Computed values

| Formula | Symmetry | System | Functional | Remark | Result | expt. |
|---|---|---|---|---|---|---|
| Ba4CoFeN4 | P21/m, #11 | - | DFT-r2SCAN | - | V/N 22.6 Å3/atom | - |
| CrAgAl2 | P-3m1, #164 | - | DFT-r2SCAN | the magnetic order is undecided | net magnetization 0.00 μ_B/atom | - |
| NbPt3Si | P4/nmm, #129 | compare: mixture | LDA against the same mixture relaxed again | - | energy above the competing phase assemblage in the local-density approximation 23 meV per atom | - |
| AgGaS2 | R-3m, #166 | - | DFT-HSE06 | - | calculated Eg 0.79 eV | AgGaS2 (I-42d): band gap = 2.73 eV |
| Cu2Mg2O3 | Pm, #6 | - | DFT-r2SCAN | - | largest local moment 0.58 μ_B; magnetization 0.00 T; abs((N_↑ − N_↓)/(N_↑ + N_↓)) at EF 2 %; energy of the lowest non-ferromagnetic order relative to the ferromagnetic state -46 meV per magnetic atom | - |
| Mg3SbN | Pm-3m | - | r2SCAN+rVV10 | - | V/N 16.3 Å3/atom | - |
| GeIrF8 | C2, #5 | - | r2SCAN+rVV10 | - | ΔEf -2.07 eV/atom | - |
| CoPdSi(21-31) slab | P-62m, #189 | - | DFT-r2SCAN | - | specific surface energy 1.71 J m⁻² | - |
| Bi2NiO5 | P-1, #2 | - | r2SCAN+U+rVV10 | - | V/N 12.1 Å3/atom | - |
| Nb5TcO15 | Cc, #9 | - | DFT-r2SCAN | - | largest local moment 1.08 μ_B; magnetization 0.00 T; energy of the lowest non-ferromagnetic order relative to the ferromagnetic state -81 meV per magnetic atom | - |
| ZnMnGeO4 | Pnma, #62 | - | r2SCAN+U | - | ΔEf -1.90 eV/atom | - |
| Zr2Ir3Pt3(10-10) slab | P63/mmc, #194 | - | DFT-r2SCAN | - | specific surface energy 2.44 J m⁻² | - |
| FeO | Immm, #71 | gap: HSE06, wavelength: 589, thickness: 500 | an independent-particle absorption spectrum (r2SCAN+U, shifted to HSE06's gap) | - | calculated offset of the absorption edge above Eg 1.19 eV; n at 589 nm 2.26; Δn(589 nm) 0.063 | FeO (wüstite, Fm-3m): refractive index = 2.32 (at 589 nm) |
| LiLaGe(10-10) slab | P63mc, #186 | - | DFT-r2SCAN | - | vacuum work function 2.67 eV | - |
| LiSc2TaO6 | Pmn21, #31 | - | DFT-r2SCAN | - | calculated density 5.35 g/cm3; signed distance to the hull of all other phases (positive above) 5 meV per atom; atomisation energy per atom 6.86 eV/atom | - |
| MgMo2B2 | Cmmm, #65 | - | DFT-r2SCAN | - | calculated density 6.63 g/cm3; signed distance to the hull of all other phases (positive above) 154 meV per atom; atomisation energy per atom 5.34 eV/atom; density of states at the Fermi energy 0.60 per eV per atom | - |
| La3TiO6 | P-1, #2 | double counting: following, bands: pbesol, kelvin: 600 | PBEsol+DMFT at 600 K, paramagnetic | - | DMFT band gap in the paramagnetic phase 1.0 eV; largest screened local moment along one axis from paramagnetic DMFT 0.98 μ_B; largest DMFT instantaneous local moment m_inst along the spin quantisation axis 1.33 μ_B | - |
| Na4SrLa3Ta2V6O24 | P1, #1 | - | DFT-r2SCAN | - | largest local moment 0.97 μ_B; magnetization 0.18 T; abs((N_↑ − N_↓)/(N_↑ + N_↓)) at EF 100 %; energy of the lowest non-ferromagnetic order relative to the ferromagnetic state 5 meV per magnetic atom | - |
| Mg5Sn3Ge2P10 | I-4, #82 | - | DFT-r2SCAN | - | net magnetization 0.00 μ_B/atom | - |
| Cu2Au5Al | Pbam, #55 | - | DFT-r2SCAN | - | calculated density 15.11 g/cm3; signed distance to the hull of all other phases (positive above) 11 meV per atom; atomisation energy per atom 3.71 eV/atom; density of states at the Fermi energy 0.28 per eV per atom | - |
| Cu4WSe5 | P-1, #2 | - | r2SCAN+rVV10 | - | ΔEf -0.27 eV/atom | - |
| rock-salt MnO | Fm-3m | - | r2SCAN+U | - | rigidity modulus 68 GPa; Young's modulus 179 GPa | shear modulus = 68.49 GPa (rock salt, 296 K, Hill average of single-crystal constants, pulse ultrasonics), Young's modulus = 173 GPa (cubic, polycrystal, 293 K, isotropic average from single-crystal data) |
| half-Heusler ThNiSn | - | - | DFT-r2SCAN | - | bulk modulus B 105 GPa | - |
| CaC2 | I4/mmm | compare: mixture | RPBE | - | V0 (RPBE) 16.88 Å3/atom; E_form (GGA-RPBE) -0.002 eV/atom | formation enthalpy = -62.7 kJ/mol (298 K); CaC2 (P-1): volume = 16.32 Å³/atom (diffraction) |